crystal	space group	system	theory	remark	result	observed
Ga2Se4Sr	Cccm	-	r²SCAN	-	longest Ga–neighbour distance in the first coordination sphere 2.452 angstrom	-
Zr2Ta	P3m1	-	optB88-vdW	-	volume per atom 21 Å3/atom	-
Ca2ZrGeO6	Amm2	-	r2SCAN+rVV10	-	lowest optical phonon frequency at Γ (imaginary shown as negative) 75.71 1/cm	-
α-ThSi2-type Si2Sr	-	-	PET-OMat-S (machine-learned potential)	-	ΔHf -0.4 eV per atom	formation enthalpy = -120.9 kJ/mol, or -0.4177 eV/atom (298 K, Knudsen effusion mass spectrometry and weight loss)
cubic NV	-	-	GFN1-xTB (tight binding)	-	volume per atom 8 Å3/atom	volume = 8.77 Å³/atom (diffraction)
ordered PbZr0.5Ti0.5O3	Pmm2	+0.5% equibiaxial strain in (100)	MACE-MPA-0 (machine-learned potential)	doubtful: it relaxed to a cell whose proportions differ from the given one's by over 8%	volume per atom 15 Å3/atom	-
SrGaSO2	P4/mmm	-	r²SCAN	doubtful: it includes the strain energy of another functional's geometry	ΔHf -1.6 eV per atom	-
Al2LaO6Y	I-42m	-1.2% uniaxial strain parallel to [110]	SevenNet-0 (machine-learned potential)	-	volume per atom 11 Å3/atom	-